When monoclinic Cs4IrS4 [No. 12] (+1.5% uniaxial deformation along [100]) is calculated with r2SCAN+D3(BJ) (remark: not the ground state), the largest local magnetic moment (spin contribution) is 1.370 Bohr magnetons, the E(ε) − E(0) is 0.344 meV/atom and the uniaxial tensile stress (negative in compression) is 0.216 GPa.
When monoclinic CrAsSe4 [No. 12] (uud state) is calculated with HSEsol, the largest local magnetic moment (spin contribution) is 2.941 Bohr magnetons.
We ran PBEsol on rhombohedral CrSbF6 [No. 148] (cell parameters taken from MoSbF6) and found that its largest local magnetic moment (spin contribution) is 2.719 Bohr magnetons.
We ran PBEsol on rhombohedral CaReF6 [No. 166] and found that its largest local magnetic moment (spin contribution) is 1.681 Bohr magnetons.
We ran PBEsol+U on CoB2O4 [C2/c] (spins parallel) and found that its largest local magnetic moment (spin contribution) is 2.690 Bohr magnetons.
When rhombohedral Ag2Cr3NbS8 [No. 166] (uud state) is calculated with r2SCAN-L, the largest local magnetic moment (spin contribution) is 2.842 Bohr magnetons and the energy relative to the ferromagnetically initialized state is 20.37 meV per Cr atom.
When cubic manganese telluride [No. 216] (-1.5% (111) biaxial strain) is calculated with MS-PBEl, the largest local magnetic moment (spin contribution) is 4.443 Bohr magnetons. Experimentally, unstrained MnTe (NiAs type, P63/mmc) has an ordered moment of 5 μB (for Mn).
We ran r2SCAN on monoclinic Na2AlNiO4 [No. 10] (remark: not the ground state) and found that its largest local magnetic moment (spin contribution) is 0.911 Bohr magnetons.
We ran PBEsol+SOC on tetragonal Sc3CoPt2 [No. 123] (pressure: 8 GPa) (remark: doubtful) and found that its largest local magnetic moment (spin contribution) is 0.420 Bohr magnetons.
We ran HSE06 on tetragonal Na3MnCl5 [No. 140] and found that its largest local magnetic moment (spin contribution) is 4.469 Bohr magnetons.
When tetragonal SrMnSb2 [No. 129] is calculated with B3PW91, the largest local magnetic moment (spin contribution) is 4.255 Bohr magnetons. Measurements on SrMnSb2 (orthorhombic Pnma) find an ordered moment of 4 μB (single crystal, for Mn, 80 K, single-crystal neutron diffraction).
When CsMnBr3 [P63/mmc] is calculated with vdW-DF-C09 (remark: not the ground state), the largest local magnetic moment (spin contribution) is 4.455 Bohr magnetons. Experiment gives CsMnBr3 (P63/mmc) an ordered moment of 3.3 μB (for Mn, extrapolated to 0 K, by neutron scattering).
We ran v2-sregTM on trigonal Cs2NaMnH6 [No. 164] and found that its largest local magnetic moment (spin contribution) is 2.000 Bohr magnetons.
When orthorhombic UWB4 [No. 65] (+3% (001) biaxial strain) is calculated with PBEsol (remark: doubtful), the largest local magnetic moment (spin contribution) is 0.222 Bohr magnetons.
When cubic La6GdSe8 [No. 225] is calculated with r2SCAN, the largest local magnetic moment (spin contribution) is 7.088 Bohr magnetons, the ν_H is 0.268, the isotropic aggregate V_P is 4.237 km/s, the polycrystalline transverse sound velocity is 2.384 km/s and the Θ_D (elastic) is 254.3 K.
We ran MS-PBEl on hexagonal manganese disulfide [No. 186] (AFM ↑↓↑↓) and found that its largest local magnetic moment (spin contribution) is 2.961 Bohr magnetons and its relative total energy (ferromagnetic start = 0) is 0.367 meV per Mn atom. Experiment gives MnS2 (pyrite, Pa-3) an ordered moment of 5 μB (for Mn).
When monoclinic CaCoS2O8 [No. 12] (+1% uniaxial deformation along [100]) is calculated with PBEsol, the largest local magnetic moment (spin contribution) is 2.610 Bohr magnetons, the E(ε) − E(0) is 0.122 meV/atom and the uniaxial tensile stress (negative in compression) is 0.708 GPa.
We ran HSE06 on monoclinic LiLa2RuO6 [No. 12] ((001) plane strained biaxially by -3.6%, remaining dimensions unchanged) and found that its largest local magnetic moment (spin contribution) is 2.081 Bohr magnetons, its E(ε) − E(0) is 32.20 meV/atom and its avg. in-plane stress (+ = tension) is -12.63 GPa. When unstrained LiLa2RuO6 (P21/c) is measured, the ordered moment is 2.2 μB (for Ru, give or take 0.2, by neutron diffraction).
When NiPO4 [I41md] is calculated with HSE06, the largest local magnetic moment (spin contribution) is 0.997 Bohr magnetons.
We ran PBEsol on monoclinic Rb6Fe2O5 [No. 8] and found that its largest local magnetic moment (spin contribution) is 2.890 Bohr magnetons.
When tetragonal Ca2VO4 [No. 122] (ferromagnetic) is calculated with HSE06, the largest local magnetic moment (spin contribution) is 0.921 Bohr magnetons and the optical transition energy (median) is 10.30 eV.
We ran SCAN+rVV10 on PbMn2F6 [P-31m] (spins alternating (0001) planes) and found that its largest local magnetic moment (spin contribution) is 4.596 Bohr magnetons and its energy relative to the FM-initialized state is -0.92 meV per Mn atom.
When tetragonal oxygen [No. 136] (pressure: 2 GPa) is calculated with LDA, the largest local magnetic moment (spin contribution) is 0.543 Bohr magnetons.
When tetragonal SrMnSn [No. 129] is calculated with r2SCAN, the largest local magnetic moment (spin contribution) is 4.145 Bohr magnetons.
When monoclinic Pt2Zr2MoWS12 [No. 5] is calculated with r2SCAN+rVV10, the largest local magnetic moment (spin contribution) is 1.871 Bohr magnetons.
We ran HSE06 on monoclinic AgFe2SbTe4 [No. 5] and found that its largest local magnetic moment (spin contribution) is 3.593 Bohr magnetons.
When trigonal HfVSn3S10 [No. 156] is calculated with rev-vdW-DF2, the largest local magnetic moment (spin contribution) is 1.208 Bohr magnetons.
When rhombohedral MnBO3 [No. 167] is calculated with HSE06, the largest local magnetic moment (spin contribution) is 3.998 Bohr magnetons.
We ran WC on VSe [Cmcm] and found that its largest local magnetic moment (spin contribution) is 2.164 Bohr magnetons.
When tetragonal Ag2MnSiS4 [No. 121] (parallel magnetic moments) is calculated with vdW-DF2, the largest local magnetic moment (spin contribution) is 4.225 Bohr magnetons.
When monoclinic Cs2NiRhS4 [No. 13] (-3% uniaxial deformation along [010]) is calculated with HSE12, the largest local magnetic moment (spin contribution) is 1.404 Bohr magnetons.
We ran r2SCAN-L on Mn2FeMoO6 [R3] (remark: doubtful: the run may have ended in a false, metastable or unconverged electronic or spin state) and found that its largest local magnetic moment (spin contribution) is 4.163 Bohr magnetons. As measured, it has an ordered moment of 4 μB (for Mn, 10 K, powder neutron diffraction).